Simulation summary

| Formula | Symmetry | System | measured | Method | Remark | Result |
|---|---|---|---|---|---|---|
| ordered W<sub>0.5</sub>Mo<sub>0.5</sub>N | Pmm2 | uniaxial strain ∥ [010]: +0.75% | - | r²SCAN+rVV10 | - | DOS within ~0.2 eV of E<sub>F</sub> 0.505 states/eV per atom; average v<sub>F</sub> 5.525 10⁵ m/s; elastic strain energy 1.113 meV/atom; uniaxial normal stress (compression negative) 4.628 GPa |
| ZrTa2C3 | C2/c | - | - | r²SCAN | doubtful: it includes the strain energy of another functional's geometry | formation energy from the elements -0.86 eV/atom |
| O<sub>5</sub>SnTe | Amm2 | - | - | GGA-PBEsol | - | formation energy from the elements -1.03 eV/atom |
| GeSiCSn | Cm | at 20 GPa | - | AM05 | - | DOS within ~0.2 eV of E<sub>F</sub> 0.289 states/eV per atom |
| CrNa<sub>4</sub>O<sub>4</sub> | P-1 | - | - | PBE+U | - | highest spin magnetic moment among all atomic sites 1.970 Bohr magnetons |
| AlAsInSb | Pmm2 | -3% equibiaxial strain in (100) | - | PET-OMAD-S (machine-learned potential) | - | V/N 27.4 Å3/atom |
| F<sub>2</sub>OP<sub>2</sub>Sr<sub>2</sub>Ti<sub>2</sub> | I4/mmm | - | - | GGA-PBEsol | - | DOS within ~0.2 eV of E<sub>F</sub> 0.416 states/eV per atom |
| GaB3As2Sb2 | P3m1 | -1.6% uniaxial strain along [0001] | - | GGA-PBEsol | - | DOS within ~0.2 eV of E<sub>F</sub> 0.058 states/eV per atom; elastic strain energy 3.686 meV/atom; uniaxial normal stress (compression negative) -4.140 GPa |
| potassium dichloroargentate | P-3m1 | - | - | HSE06@PBE | - | calculated lowest direct band-gap energy E<sub>dir</sub> 4.244 eV |
| As<sub>2</sub>In<sub>3</sub>P | I-4m2 | - | - | GGA-PBEsol | - | V/N 27.3 Å3/atom |
| CuPt-ordered GaP<sub>0.5</sub>As<sub>0.5</sub> | R3m | - | GaP0.5As0.5 (alloy, F-43m): smallest direct gap = 2.04 eV (polycrystal, 1e+17 carriers per cm³, 300 K, electroreflectance) | r²SCAN+D3(BJ) | - | calculated lowest direct band-gap energy E<sub>dir</sub> 1.534 eV |
| hafnium nitride iodide | R-3m | - | - | r²SCAN+rVV10 | - | calculated lowest direct band-gap energy E<sub>dir</sub> 2.497 eV |
| CdMg<sub>3</sub>Te<sub>6</sub>Zn<sub>2</sub> | Pm | - | - | HSE06@PBE | - | calculated lowest direct band-gap energy E<sub>dir</sub> 1.918 eV |
| Co<sub>2</sub>Ga<sub>9</sub>Sr | P6/mmm | - | - | GGA-PBE | - | V/N 17.8 Å3/atom |
| stannic oxide | I-42d | - | SnO2 (tetragonal, P42/mnm): formation enthalpy = -580.7 kJ/mol, or -2.006 eV/atom (298 K) | GGA-PBEsol | - | formation energy from the elements -1.35 eV/atom |
| hexagonal zinc(II) selenide | - | uniaxial strain ∥ [0001]: -0.8% | - | GGA-PBE | - | mean ε<sub>trans</sub> 0.187 % |
| Hf<sub>2</sub>O<sub>9</sub>Pb<sub>3</sub>Sn | Pm | - | - | GGA-PBEsol | doubtful: it relaxed to a cell whose proportions differ from the given one's by over 8% | formation energy from the elements -2.28 eV/atom |
| B2 CoFe | Pm-3m | - | volume = 11.66 Å³/atom (diffraction) | GGA-PBEsol | - | V/N 11.0 Å3/atom |
| MoS<sub>3</sub>SeV | P3m1 | uniaxial strain ∥ [1-100]: +1.5% | - | optB88-vdW | - | magnetic moment per atom 0.14 Bohr magnetons per atom |
| AuCo<sub>2</sub>In<sub>2</sub>Ni | P3m1 | - | - | SevenNet-0 (machine-learned potential) | - | C<sub>11</sub> 153.5 GPa; C<sub>12</sub> 133.0 GPa; C<sub>13</sub> 90.65 GPa; C<sub>33</sub> 161.0 GPa; C<sub>44</sub> 10.95 GPa |
| In<sub>2</sub>NiSn | P4/mmm | - | - | GGA-PBEsol | - | DOS within ~0.2 eV of E<sub>F</sub> 0.497 states/eV per atom; average v<sub>F</sub> 7.342 10⁵ m/s |
| rock-salt lithium chloride | - | - | band gap = 9.5 eV (rock-salt, approximate) | PBE0 | - | calculated lowest direct band-gap energy E<sub>dir</sub> 8.717 eV |
| BiSbTe<sub>3</sub> | R3m | 8 GPa | - | WC | - | DOS within ~0.2 eV of E<sub>F</sub> 0.470 states/eV per atom |
| HfMo<sub>2</sub>N<sub>3</sub> | C2/m | - | - | GGA-PBE | - | DOS within ~0.4 eV of E<sub>F</sub> 0.343 states/eV per atom |
| CoMnNiPd | Pmm2 | (001) biaxial strain, ε<sub>∥</sub> = -3%, ε<sub>⊥</sub> = 0 | - | GGA-PBE | doubtful | elastic strain energy 32.65 meV/atom |
| Al<sub>6</sub>As<sub>3</sub>P<sub>2</sub>Sb | Cm | uniaxial strain ∥ [001]: -0.8% | - | GGA-PBE | - | hole effective mass (harmonic mean over directions) 0.297 m0; elastic strain energy 0.615 meV/atom; uniaxial normal stress (compression negative) -1.046 GPa |
| C<sub>2</sub>HfTa | P6<sub>3</sub>mc | - | - | PET-MAD-S 1.6 (machine-learned potential) | doubtful: it relaxed to a cell whose proportions differ from the given one's by over 8% | softest optical mode frequency at q = 0 (negative if unstable) 69.86 cm⁻¹ |
| CoNiW<sub>4</sub> | R-3m | - | - | GGA-PBE | doubtful: it includes the strain energy of another functional's geometry | formation energy from the elements 0.75 eV/atom |
| C<sub>4</sub>Hf<sub>2</sub>NbTa | C2/m | (001) biaxial strain, ε<sub>∥</sub> = -1.5%, ε<sub>⊥</sub> = 0 | - | PET-OMat-S (machine-learned potential) | - | elastic strain energy 11.50 meV/atom; mean in-plane normal stress in the tension-positive convention -10.75 GPa |
| H<sub>5</sub>K<sub>3</sub>Zn | I4/mcm | +1.5% equibiaxial strain in (001) | - | HSE06@PBE | - | calculated VBM–CBM gap 4.80 eV |
| I<sub>2</sub>PbSbY | P-6m2 | - | - | PBE0 | - | calculated VBM–CBM gap 1.62 eV |
| mercury chromium sulfide | Fd-3m | uniaxial strain ∥ [001]: +1.5% | - | GGA-PBEsol | - | V/N 18.8 Å3/atom |